Compound  Symmetry  System  Theory  Result  experimental value
NaSr2Zr4Zn12  No. 160  -  r2SCAN+rVV10  net moment 0.0 μB/atom  -
Sr3Ge2Sb4  P21/c  -  r2SCAN meta-GGA  volume 33 Å³/atom  -
RbCa3Ge4  No. 59  -  r2SCAN meta-GGA  theoretical band gap 0.0 eV  -
Ir3Pt19Cu2Si12  No. 111  -  r2SCAN meta-GGA  bulk modulus 227 GPa  -
Mo2O3  Pbcn  (100) surface, on: cation  r2SCAN+U  adsorption energy of CO on a metal or metalloid ion -1.19 eV; adsorption energy of H2O on a metal or metalloid ion -1.30 eV; adsorption energy of CO on a metal or metalloid ion less that of H2O 0.11 eV  -
monoclinic Ba2TiO4  -  -  DFT (PBEsol)  bulk modulus 71 GPa  -
CsSe3S3  No. 1  -  r2SCAN+rVV10  density 3.50 g/cm³; energy above competing phases 44 meV/atom; cohesive energy 2.94 eV/atom  -
FeNiBeSi  F-43m  -  r2SCAN meta-GGA  net moment 0.0 μB/atom  -
TlHf3Te2  No. 123  -  r2SCAN+rVV10  volume 25 Å³/atom  -
Zn5O4S  No. 36  -  r2SCAN meta-GGA  shear modulus 41 GPa; Young's modulus 111 GPa  -
Fe2CrV3O12  No. 2  -  r2SCAN+U  volume 13 Å³/atom  -
(102) Cd3BeTe4 surface  No. 121  -  r2SCAN+rVV10  surface energy 0.4 J/m2  -
Ru2In3  No. 139  -  r2SCAN+rVV10  shear modulus 60 GPa; Young's modulus 158 GPa  -
ordered Zr0.5Ti0.5O2  No. 13  -  r2SCAN+rVV10  bulk modulus 194 GPa  Zr0.5Ti0.5O2 (columbite-type (alpha-PbO2), disordered cations, Pbcn): bulk modulus = 144 GPa (ceramic, 300 K, high-pressure x-ray diffraction)
SbAsTeSe2  P21/c  -  HSE06+D3  energy of formation -0.1 eV/atom  -
Ni3ZnGa3Ge  No. 166  -  OFR2  volume 14 Å³/atom  -